HgS (space group P3121), at 1 GPa by DFT (PBEsol) => V/N 20 Å3/atom; vs expt.: HgS (P3221) at ambient pressure: volume = 23.55 Å³/atom (diffraction)
ordered Ge$_{0.25}$Si$_{0.75}$ (space group Imm2, orthorhombic) by RPBE => V/N 22 Å3/atom
InGa$_3$AlN$_5$ (space group P1, triclinic), P1 order with 80% unlike pairs by DFT (PBE) => V/N 12 Å3/atom
ordered NaCl$_{0.5}$Br$_{0.5}$ (space group R-3m, rhombohedral), -1% biaxial strain in the (10-10) plane by PBE+D3(BJ) => V/N 24 Å3/atom
Ga$_3$PAs$_2$ (space group Cm, monoclinic), +1% uniaxial strain along [010] by DFT (PBE) => V/N 23 Å3/atom
6H-carborundum (space group P6$_3$mc, hexagonal) by DFT (PBEsol) => V/N 10 Å3/atom; vs expt.: volume = 10.36 Å³/atom (6-layer polytype, diffraction)
ordered Zr$_{0.75}$Ti$_{0.25}$N (space group R-3m, rhombohedral), -3% biaxial strain in the (0001) plane by DFT (PBEsol) => V/N 11 Å3/atom
AlNi (space group R-3m), +1.5% biaxial strain in the (0001) plane by r2SCAN meta-GGA => V/N 12 Å3/atom; vs expt.: unstrained AlNi (Pm-3m): volume = 11.96 Å³/atom (diffraction)
ordered Ga$_{0.2}$Al$_{0.8}$As (space group R3m, rhombohedral) by GFN1-xTB (tight binding) => V/N 22 Å3/atom
Re$_2$WMoO$_{12}$ (space group P4mm, tetragonal), +1.6% biaxial strain in the (001) plane by DFT (PBEsol) => V/N 14 Å3/atom
WSSe (space group P-6m2, hexagonal) by optB88-vdW => V/N 20 Å3/atom
Sb5Al2P2As5 (space group R3m) by r2SCAN meta-GGA => V/N 31 Å3/atom